DFT results

When Cd substituting for Hg (site 2 of 3) in MgHg3Te4 in R3m (8.33% Cd) is calculated with DFT (r2SCAN), the unit-cell parameter a is 4.636 Å, the unit cell dimension c is 45.19 Å, the mean dopant-site bond length (CN = 4) is 2.836 Å and the relative change in mean atomic volume is -0.055 %.

When the (110) surface of Zr3Pd5 in P4/mmm (7.3 Å film) is calculated with DFT (PBEsol), the γ_surf is 1.62 J m⁻².

We ran hybrid DFT (HSE06) on P substituting for Te in Cd2HgSeTe2 in C2 (1 in 8) (remark: doubtful: it includes the strain energy of another functional's geometry) and found that its substitution energy is 1.78 eV.

When Zr_Mg^{0} in MgZr3N in #63 (vs. pure elements, 30 atoms/cell) is calculated with DFT (PBEsol), the defect formation enthalpy ΔH_f is 0.15 eV.

We ran DFT (r2SCAN) on a neutral Ni-on-Al antisite (next to 11 Al and 1 Ni) in NiAl8 in I4/mmm (27-atom cell) and found that its average outward movement of the atoms coordinating the defect site is -0.048 Å and its largest host-atom relaxation distance is 0.154 Å.

We ran DFT (r2SCAN) on TaNi6Zn in P4/mmm and found that its unit-cell parameter a is 3.610 Å and its unit cell dimension c is 7.034 Å.

When Rh_In in L12 Pt3In in #221 (1 of 8 replaced) is calculated with optB88-vdW (remark: doubtful: it includes the strain energy of another functional's geometry), the substitution energy is 1.84 eV.

When Sn5Ge5Si2 in #8 is calculated with optB88-vdW, the DOS within ~0.4 eV of E_F is 0.083 states/eV per atom.

When Ge_Si (site 2 of 2) in BaSi2 in #12 (1 of 16 replaced) is calculated with DFT-LDA (remark: doubtful: the average over energy may be far from the value at the Fermi level itself, and can even change the other way), the DOS within ~0.4 eV of E_F is 0.423 states/eV per atom.

We ran TM on Al_Pb in Sr2CaPbSe4 in #10 (1 of 4 replaced) (remark: doubtful: it includes the strain energy of another functional's geometry) and found that its substitution energy is 1.36 eV.

When the (001) surface of LaRhIn2 in Cmcm (4.0 Å film) is calculated with DFT (PBEsol), the γ_surf is 1.30 J m⁻².

When a (010) film of NiCu2Al2 (thickness ≈ 7 Å, indexed as {001} in the underlying tetragonal cell) is calculated with DFT-LDA (remark: doubtful), the DOS within ~0.2 eV of E_F is 0.346 states/eV per atom.

We ran SevenNet-l3i5 (machine-learned potential) on P substituting for Se (5-fold site) in RbKFe2Se4 in C2 (1 in 16) and found that its substitution energy is 0.93 eV.

When Pt substituting for Au in Nb6RhAu in Pm-3 (1 in 4) is calculated with PET-OMat-S (machine-learned potential), the substitution energy is -1.45 eV.

When the Ba4Mg5La (110) surface in #123 (thickness t = 5.9 Å) is calculated with SOGGA (remark: doubtful: it includes the strain energy of another functional's geometry), the γ_surf is 0.53 J m⁻².

When the BaPdSi3 (100) surface in #107 (thickness t = 4.4 Å) is calculated with AM05 (remark: doubtful: it includes the strain energy of another functional's geometry), the γ_surf is 0.96 J m⁻².

We ran vdW-DF2 on Ta9Re2Si16 in #1 (closely spaced dopants) and found that its DOS within ~0.4 eV of E_F is 0.346 states/eV per atom.

We ran SevenNet-l3i5 (machine-learned potential) on Ru_Rh in KSrRhH6 in #216 (1 of 8 replaced) and found that its substitution energy is 0.36 eV.

When CaCu2Si in #166 is calculated with hybrid DFT (HSE06), the calculated VBM–CBM gap is 0.00 eV.

We ran DFT (r2SCAN) on the (010) surface of MgPt2Si2 in C2/m (6.8 Å film) and found that its average nearest-neighbor distance is 2.409 Å, its slab thickness between the outermost nuclei is 5.889 Å and its shortest interatomic distance d_min is 2.289 Å.

We ran r²SCAN+D3(BJ) on ordered SnS1.5Se0.5 in #156 and found that its unit-cell parameter a is 3.701 Å and its unit cell dimension c is 24.09 Å.

We ran PET-OMat-S (machine-learned potential) on Se_i^{0} in ordered GeS0.25Se0.75 in #6 (vs. pure elements, 32 atoms/cell) (remark: doubtful: it includes the strain energy of another functional's geometry) and found that its defect formation enthalpy ΔH_f is 1.68 eV.

We ran hybrid DFT (HSE06) on the Ca2Pd2Cu (100) surface in #71 (thickness t = 6.4 Å) and found that its DOS within ~0.2 eV of E_F is 0.344 states/eV per atom.

We ran DFT (r2SCAN) on Sr2RuGa in R3m and found that its average volume per atom is 33.0 Å³ per atom.

When V_Cr^{0} in CrNi2 in #139 (27-atom host supercell, Ni-rich regime) is calculated with PET-OMat-S (machine-learned potential), the defect formation enthalpy ΔH_f is 1.86 eV.

When Sc2CuGa3 in P3m1 is calculated with r²SCAN+D3(BJ)-ATM, the average volume per atom is 17.0 Å³ per atom.

When YNbN2O in #26 is calculated with DFT (PBEsol), the static dielectric constant is 28.9.

When a sheet of Bi3Te4 is calculated with MS1, the work function φ is 4.39 eV.

We ran DFT (PBEsol) on the (101) surface of ZnAl2Se4 in I-42m (4.9 Å film) and found that its calculated direct band gap is 1.863 eV. When ZnAl2Se4 (I-4) is measured, the band gap is 3.52 eV (at 13 K, by optical spectroscopy, on a single crystal).

When Hf10Ga6N in P-31m is calculated with MACE-MPA-0 (machine-learned potential), the average volume per atom is 18.1 Å³ per atom.

When the (010) surface of CaCuBi in Pnma (11.5 Å film) is calculated with hybrid DFT (HSE06), the calculated direct band gap is 0.314 eV.

When a neutral Cu interstitial in LiRaFeF6 in P312 (27-atom cell, from the pure elements) is calculated with DFT (r2SCAN) (remark: doubtful), the defect formation enthalpy ΔH_f is 2.23 eV.